Na₂Cu₂TeO₆ in C2/m, #12 by r2SCAN meta-GGA => lattice parameter a 5.774 Å, b-axis lattice constant 8.647 Å, unit-cell parameter c 5.943 Å; vs experiment: a = 5.706, b = 8.675, c = 5.938 Å (single crystal, single-crystal X-ray diffraction, on the paper's own axes)
Al₂CS in R3m, #160, N replacing C (N_C), at a (0001) biaxial strain of -2% (ordered structure's axes), site fraction 1/7 by DFT (PBE) => substitution energy -1.71 eV
WPt₆Al₆ in Cm, #8, neutral Al monovacancy (V_Al) (site 2 of 4), supercell size: 26 atoms by DFT (PBEsol) => D(E) averaged from about 0.4 eV below to about 0.4 eV above EF 0.432 states/eV per atom
Mn in Fm-3m, #225, (110) facet, 5.0 Å thick film by DFT (PBE) (remark: doubtful) => average nearest-neighbor distance 2.316 Å, slab thickness d between the centres of the outermost atoms 3.334 Å, shortest nearest-neighbor distance 2.316 Å
ZrCl₄ in P2/c, #13 by SevenNet-0+D3(BJ) (machine-learned potential) => formation energy per atom -1.95 eV atom⁻¹; vs experiment: formation enthalpy = -980.5 kJ/mol (single crystal, 298 K)
β-Ti₃Au in Pm-3n, #223, Zn replacing Au (Zn_Au), 1 of 8 replaced by r2SCAN meta-GGA => D(E) averaged from about 0.4 eV below to about 0.4 eV above EF 0.996 states/eV per atom
Li₂MgMn₃O₈ in R-3m, #166 by DFT (PBE) => maximum atom-resolved spin moment 2.496 μ_B; vs experiment: Li2MgMn3O8 (cation-ordered cubic spinel, P4332): ordered moment = 3 μB (powder, for Mn, 1.8 K, SQUID magnetisation isotherm up to 7 T)
ordered AlSe₀.₇₅S₀.₂₅ in P3m1, #156 by HSE03 => calculated largest spacing between adjacent energy levels near the Fermi level 1.742 eV, calculated HOMO-LUMO energy gap ΔEHL 1.742 eV
ordered InAs₀.₅Sb₀.₅ in P3m1, #156, (11-20) facet, 6.8 Å thick film by HSEsol => EA 4.16 eV
SnGeO4 in I41md by DFT (PBE) => lattice parameter a 6.617 Å, unit-cell parameter c 6.150 Å
MoSiC₂ in P6₃mc, #186, (11-20) facet, 6.1 Å thick film by DFT-LDA => E_vac − E_VBM 5.02 eV
ordered Sn₀.₂₅Si₀.₇₅ in C2/m, #12, (100) facet, slab thickness 9.9 Å, H-passivated by HSE06@PBE => E_vac − E_VBM 5.00 eV
IrNiSi₂, (010) surface slab, film thickness ~12 Å, plane indexed on the ordered lattice, Pt replacing the outermost Ir atoms by r2SCAN+rVV10 => calculated VBM–CBM gap 0.00 eV
GeBi₂Te₄ in R3m, #160 by DFT-LDA => formation energy per atom -0.17 eV atom⁻¹; vs experiment: GeBi2Te4 (R-3m): formation enthalpy = -114 kJ/mol
rutile VO₂ by DFT-LDA => D(E) averaged from about 0.2 eV below to about 0.2 eV above EF 0.540 states/eV per atom, DOS spin polarization near EF 85.37 %, maximum atom-resolved spin moment 1.110 μ_B
m-ZrO₂ by DFT (PBE) (remark: doubtful: it includes the strain energy of another functional's geometry) => formation energy per atom -3.45 eV atom⁻¹; vs experiment: formation enthalpy = -1080 kJ/mol, or -3.73 eV/atom (monoclinic, 298 K)
monoclinic HfO₂ in P2₁/c, #14, (010) facet, 5.1 Å thick film by DFT (PBEsol) => E_vac − E_VBM 3.76 eV
HfSn₃Se₈ in P-3m1, #164, two-dimensional (2D) nanosheet, layer count 1 by PBE+D3(BJ) => calculated VBM–CBM gap 0.31 eV
Mg₂AuCd in Fm-3m, #225 by MACE-MPA-0 (machine-learned potential) => volume per atom 19.2 A^3/atom
PbBr₂ in Cmce, #64, two-dimensional (2D) nanosheet, 2-layer slab by rev-vdW-DF2 => E_vac − E_VBM 7.07 eV
YCl, S replacing Cl (S_Cl) in a sheet, with 25% sulfur by DFT (PBEsol) => distance between the outermost atomic planes 6.115 Å, average bond length at the dopant site (3 nearest neighbors) 2.580 Å, relative variation of the area per atom 7.597 %
ordered CuGa₀.₅Al₀.₅O₂ in P-3m1, #164, neutral Cu on the Al site (Cu_Al), -1.2% biaxial strain in the (0001) plane, 32-atom supercell by B3LYP => calculated largest spacing between adjacent energy levels near the Fermi level 1.592 eV, calculated HOMO-LUMO energy gap ΔEHL 0.956 eV, net spin magnetisation per cell 2 μ_B, maximum atom-resolved spin moment 0.908 μ_B; vs experiment: undoped CuGa0.5Al0.5O2 (alloy, R-3m): band gap = 2.84 eV (optical absorption)
TaWS₂Se₂ in P-6m2, #187, In replacing Ta (In_Ta), 1 of 4 replaced by PBE+D3(BJ) => lattice parameter a 3.328 Å, unit-cell parameter c 12.32 Å, average bond length at the dopant site (6 nearest neighbors) 2.592 Å, atomic volume change ΔΩ/Ω0 2.285 %
SnPtS₄ in C2/m, #12, two-dimensional (2D) nanosheet, 2-layer slab by r2SCAN+D3(BJ) => E_vac − E_VBM 6.32 eV